LDA run on LiAg3H4F8 [R-3m], at 3 GPa finished: m_e* = 0.58 m_0
WC run on strontium hafnate [Imma, #74], -1.5% biaxial strain in the (001) plane finished: m_e* = 0.56 m_0
PBE0 run on CsRbMnCl4 [I4mm], spins alternating (101) planes finished: net magnetic moment μ = 0.00 μ_B/atom
PET-MAD-S 1.6 (machine-learned potential) run on ordered Sn₀.₅Ge₀.₂₅Si₀.₂₅ [Cm, #8] finished: heat of formation = 0.33 eV/atom
SevenNet-l3i5 (machine-learned potential) run on In₂GaP₂Bi [P3m1, #156], -1.5% biaxial strain in the (0001) plane finished: E_strain = 3.666 meV/atom, average in-plane stress (tensile positive) = -1.416 GPa
rSCAN run on CdMnPI [Cm] finished: D(E) averaged from about 0.4 eV below to about 0.4 eV above E_F = 0.208 states/eV per atom, largest atomic spin magnetic moment = 3.788 Bohr magnetons
r2SCAN run on orthorhombic nickel monosilicide [Pnma, #62], -1% biaxial strain in the (001) plane finished: a-axis length = 5.091 Å, cell length b = 3.276 Å, unit-cell parameter c = 5.642 Å, mass density = 6.125 g/cm³, mean nearest-neighbour (NN) spacing = 2.258 Å, shortest Ni–X distance (X in the first shell) = 2.258 Å [experiment: NiSi (Pnma): a = 5.18, b = 3.34, c = 5.62 Å (diffraction, on the paper's own axes); unstrained NiSi (orthorhombic, Pnma): density 5.92 g/cm³ (theoretical density)]
MACE-MPA-0+D3(BJ) (machine-learned potential) run on ordered Ba₀.₅Sr₀.₅Hf₀.₅Ti₀.₅O₃ [Pmmm, #47] finished: configurational energy (P42/mmc ordering taken as zero) = -2.042 meV/atom
LDA run on CuPb₂CdO₄ [Pmm2, #25], at 6 GPa finished: net magnetic moment μ = 0.00 μ_B/atom
TPSS run on Ni4GeSi3 [R3], -2.4% biaxial strain in the (0001) plane finished: calculated band gap E_g = 0.00 eV
AM05 run on ordered Si₀.₅Ge₀.₅ [Pmma, #51], -2% biaxial strain in the (010) plane finished: lowest q = 0 optical phonon frequency ν_opt (minus sign if imaginary) = 89.90 cm⁻¹
PBE run on SnNiAs₂ [R3m, #160] finished: a-axis length = 3.988 Å, unit-cell parameter c = 20.47 Å, mass density = 5.781 g/cm³, mean nearest-neighbour (NN) spacing = 2.412 Å, shortest Ni–X distance (X in the first shell) = 2.316 Å, longest Ni bond length in the first coordination shell = 2.351 Å
PBE+D3(BJ) run on CdI2-type hafnium disulfide, +1% uniaxial strain along [1-100] finished: average transverse strain = -0.166 %
r2SCAN run on PbAu₄GeP₄ [Amm2, #38] (remark: doubtful: it includes the strain energy of another functional's geometry) finished: heat of formation = -0.08 eV/atom
r2SCAN run on SnZrBa₂O₆ [P4/mmm, #123] (remark: doubtful) finished: hole conductivity effective mass (directional harmonic mean) = 1.406 m_0
optB88-vdW run on ordered Hf₀.₅Zr₀.₅Se₂ [P3̄m1, #164], +3.6% shear strain between [1-100] and [11-20] finished: E_strain = 4.894 meV/atom, shear stress = 1.697 GPa
PBEsol run on Cd2SSe [P3m1] finished: calculated minimum vertical band gap = 0.468 eV
LDA run on TaBiPb₂O₆ [Amm2, #38], +3.38% shear strain between [001] and [100] finished: m_e* = 0.52 m_0
MACE-MPA-0 (machine-learned potential) run on vanadium dioxide [Pnma, #62], +5.4% shear strain between [100] and [001] (remark: doubtful: it relaxed to a cell whose proportions differ from the given one's by over 8%) finished: E_strain = 3.196 meV/atom, shear stress = 1.116 GPa
PBEsol run on SnSSe, 2D sheet (remark: doubtful) finished: electron affinity = 5.44 eV
r2SCAN run on Sc₂AsPO₈ [I4̄m2, #119], +0.75% biaxial strain in the (001) plane finished: calculated band gap E_g = 4.85 eV
PBE run on lanthana [P6/mmm, #191], started as P-62m finished: static dielectric constant κ = 22.7 [experiment: La2O3 (P-3m1): static permittivity 30 (approximate value)]
LDA run on Bi₂SnS₆ [R3, #146], +1% biaxial strain in the (0001) plane finished: D(E) averaged from about 0.2 eV below to about 0.2 eV above E_F = 0.467 states/eV per atom
PBE+D3(BJ) run on Al2PAs [R3m] finished: elastic stiffness c13 = 40.18 GPa, elastic stiffness c33 = 153.8 GPa, elastic stiffness c44 = 38.01 GPa, ν_H = 0.266, Vickers hardness predicted by an empirical model = 6.534 GPa, aggregate compressional wave velocity V_P = 6.677 km/s